Computed values

hP12-tungsten diboride / r2SCAN+rVV10 / ρ<sub>calc</sub>: 12.49 g/cm³ / formation energy with respect to competing phases: 36 meV per atom / cohesive energy (E<sub>coh</sub>): 7.31 eV per atom / Fermi-level density of states: 0.23 per eV per atom [experiment: WB2 (hexagonal): density 12.75 g/cm³]
Ba2CuO2Br (R-3m) / r2SCAN+rVV10 / shear modulus μ: 15 GPa / modulus of elasticity: 41 GPa
Zn<sub>16</sub>SbS<sub>15</sub> (I-43m), treated as non-magnetic / DFT-r2SCAN / ρ<sub>calc</sub>: 4.27 g/cm³ / cohesive energy (E<sub>coh</sub>): 3.07 eV per atom / Fermi-level density of states: 0.342 per eV per atom
BaAlGeH (P3m1) / r2SCAN+rVV10 / average volume per atom: 21.2 Å³/atom [experiment: volume 21.32 Å³/atom (300 K, diffraction)]
Au<sub>2</sub>ZrAl (Fm-3m) / r2SCAN+rVV10 / computed bandgap: 0.00 eV
YMg<sub>2</sub>Si<sub>2</sub> (P4/mmm) / DFT-r2SCAN / ΔE<sub>f</sub>: -0.43 eV per atom
ZrIn<sub>3</sub> (I4/mmm) / r2SCAN+rVV10 / ΔE<sub>f</sub>: -0.36 eV per atom
M'-type yttrium tantalate / G0W0 from r2SCAN / smallest direct energy gap from single-shot GW with r²SCAN orbitals and eigenvalues: 6.71 eV / G₀W₀/r²SCAN gap difference E<sub>g</sub>(direct) − E<sub>g</sub>(fundamental): 0.42 eV [experiment: YTaO4 (C2/c): optical gap 5.0 eV (single crystal, absorption edge from Tauc plots of polarized transmittance)]
Sc<sub>2</sub>Au (Pnma), (0 1 2) surface / DFT-r2SCAN / work function Φ: 3.43 eV
Heusler ScAu<sub>2</sub>Al, (3 3 1) surface / DFT-r2SCAN / work function Φ: 4.33 eV
nickel, (3 3 1) surface / r2SCAN+rVV10 / work function Φ: 4.57 eV [experiment: Ni (fcc, Fm-3m): work function 5.15 eV]
magnesia / DFT-r2SCAN / ΔE<sub>f</sub>: -3.00 eV per atom [experiment: formation enthalpy -601.6 kJ/mol (298 K, microcrystal)]
LiSn<sub>3</sub> (I4/mmm), (1 0 2) surface / r2SCAN+rVV10 / work function Φ: 3.96 eV
Heusler LiRhGa<sub>2</sub>, (1 1 1) surface / r2SCAN+rVV10 / work function Φ: 3.42 eV
orthorhombic osmium diboride (Pmmn), (1 1 0) surface / r2SCAN+rVV10 / surface formation energy: 2.44 J/m^2
beta-gallium(III) oxide (C2/m), nitrogen substitutional on oxygen / the study of a defect (r2SCAN, against HSE06's band edges) / defect formation energy at mid-gap under the most favorable growth conditions: 2.50 eV
YCu26 (Fm-3m) / DFT-r2SCAN / computed bandgap: 0.00 eV
HfSi<sub>31</sub> (I-43m), (3 1 0) surface / DFT-r2SCAN (remark: may be polar) / surface formation energy: 1.52 J/m^2
La<sub>2</sub>AsSe (P4/mmm) / r2SCAN+rVV10 / ΔE<sub>f</sub>: -2.10 eV per atom
Sr2AgO2Br (R-3m), (0001) surface / r2SCAN+rVV10 / surface formation energy: 0.65 J/m^2
ScAu<sub>2</sub> (I4/mmm), (2 1 1) surface / DFT-r2SCAN / surface formation energy: 1.49 J/m^2
TiSi<sub>31</sub> (I-43m), (4 1 1) surface / DFT-r2SCAN (remark: may be polar) / surface formation energy: 1.47 J/m^2
Ti3SnB (Pm-3m) / r2SCAN+rVV10 / average volume per atom: 15.8 Å³/atom
CuMg<sub>26</sub>O<sub>27</sub> (I4/mmm) / DFT-HSE06 / magnetization M: 0.02 μB/atom